First-principles data

1. AlZnNSe (space group R3m, rhombohedral): r2SCAN meta-GGA volume 15.6 Å³ per atom
2. AgRu5Nb4 (space group C2/m, monoclinic): DFT-LDA (remark: doubtful: it includes the strain energy of another functional's geometry) formation energy -0.08 eV per atom
3. BaIrPtO6 (space group P312), +1% biaxial strain in the (0001) plane: DFT-LDA (remark: doubtful) volume 14.6 Å³ per atom
4. WAs2 (space group C2/m), -1.2% biaxial strain in the (100) plane: r2SCAN meta-GGA lattice constant a 9.107 Å, lattice constant b 3.311 Å, lattice constant c 7.621 Å, density 11.01 g/cm³, mean distance to the nearest neighbour 2.541 Å, shortest distance from As to its first shell of neighbours 2.442 Å [experimental value: WAs2 (C2/m): a = 9.085, b = 3.318, c = 7.69 Å (powder, X-ray diffraction, on the paper's own axes)]
5. IrPd5Si3 (space group I-4m2): DFT (PBEsol) elastic constant C33 318.6 GPa, elastic constant C44 52.58 GPa, Poisson's ratio (Hill average) 0.356, longitudinal speed of sound in a polycrystal 5.297 km/s, transverse speed of sound in a polycrystal 2.506 km/s, elastic Debye temperature 340.9 K
6. Zr10CrW (space group P-1), -1.6% biaxial strain in the (001) plane: r2SCAN meta-GGA density of states within about 0.4 eV of the Fermi level 1.274 states/eV per atom, energy relative to the unstrained cell 5.694 meV/atom, mean in-plane stress, positive in tension -2.729 GPa
7. indium monobismuthide (space group P4/mmm, tetragonal): rSCAN density of states within about 0.2 eV of the Fermi level 0.557 states/eV per atom
8. LuYC3N6 (space group R3, rhombohedral), cell parameters taken from LuScC3N6: HSE06 hybrid DFT mean distance to the nearest neighbour 1.403 Å, mean distance from the Y site to its 6 nearest neighbours 2.304 Å
9. MnBa2P2O8 (space group C2/m, monoclinic): HISS net magnetic moment 0.38 μB per atom
10. FeCoPtAu5 (space group Pmm2): r2SCAN meta-GGA net magnetic moment 0.67 μB per atom
11. GaAlZn2Ag2Se6 (space group P1, triclinic): TASK hole mass (harmonic mean over directions) 0.949 m_e
12. Ga2Cr5Ti (space group P-4m2, tetragonal), +3% axial strain along [100] at fixed cross-section: MS-PBEl density of states within about 0.2 eV of the Fermi level 0.681 states/eV per atom